{"compound": "Fe4Ni", "space_group": "I4/mmm", "experimental value": "Fe0.8Ni0.2 (alloy): saturation moment per atom 2.22 μB", "method": "DFT (LDA)", "magnetic moment [μB/atom]": 2.1}
{"compound": "ScVGaAs", "space_group": "Pmn21, No. 31", "system": "pressurized to 4 GPa", "method": "DFT-PBEsol", "longest As–neighbour distance in the first coordination sphere [angstrom]": 3.189, "ΔV/V0 [%]": -3.014}
{"compound": "Sb2O3 (antimony(III) oxide)", "space_group": "P42/mcm, No. 132", "experimental value": "Sb2O3 (Fd-3m): volume 17.10 Å³/atom (diffraction)", "method": "DFT-PBE", "V/N [A^3/atom]": 16}
{"compound": "InGaNAs", "space_group": "P3m1, No. 156", "method": "PET-MAD-S 1.6+D3(BJ) (machine-learned potential)", "remark": "without LO-TO splitting", "highest-frequency Γ mode without LO–TO splitting [1/cm]": 646}
{"compound": "BaPtSi", "space_group": "P213, No. 198", "method": "rVV10", "remark": "doubtful: it includes the strain energy of another functional's geometry", "formation energy [eV atom⁻¹]": -0.9}
{"compound": "Mg2ZnCl6", "space_group": "C2/m, No. 12", "system": "+1% equibiaxial strain in (100)", "method": "PBE+D3(BJ)", "remark": "without LO-TO splitting", "highest-frequency Γ mode without LO–TO splitting [1/cm]": 325}
{"compound": "Ni2Cu3Al3", "space_group": "C2/m", "system": "on the lattice of Ag2Cu3Al3", "method": "vdW-DF-cx", "D(E) averaged from about 0.2 eV below to about 0.2 eV above EF [states/eV per atom]": 0.457}
{"compound": "HfGeO4 (hafnium germanate)", "space_group": "P21/c, No. 14", "method": "DFT-PBE", "formation energy [eV atom⁻¹]": -2.5}
{"compound": "FeCl2 (iron(II) chloride)", "space_group": "P42/mnm, No. 136", "experimental value": "FeCl2 (lawrencite, R-3m): density 3.212 g/cm³ (X-ray)", "method": "DFT-PBE", "remark": "not the ground state", "lattice parameter a [angstrom]": 5.946, "c [angstrom]": 3.578, "crystallographic density Dx [g/cm3]": 3.328, "⟨dNN⟩ [angstrom]": 2.443, "minimum first-shell distance around Cl [angstrom]": 2.443, "longest Cl–neighbour distance in the first coordination sphere [angstrom]": 2.540}
{"compound": "TiMo7", "space_group": "P2/m, No. 10", "method": "EAM (force field)", "remark": "without LO-TO splitting", "highest-frequency Γ mode without LO–TO splitting [1/cm]": 308}
{"compound": "wurtzite zinc(II) oxide", "system": "-1% axial strain in the [11-20] direction", "experimental value": "unstrained ZnO (P63mc): volume 11.90 Å³/atom (293 K, diffraction)", "method": "Tersoff (force field)", "V/N [A^3/atom]": 12}
{"compound": "MnTe (manganese(II) telluride)", "space_group": "P63/mmc, No. 194", "system": "under uniaxial strain of +2% in the [11-20] direction, other dimensions fixed", "method": "TPSS", "remark": "not the ground state", "magnetic moment [μB/atom]": 2.0}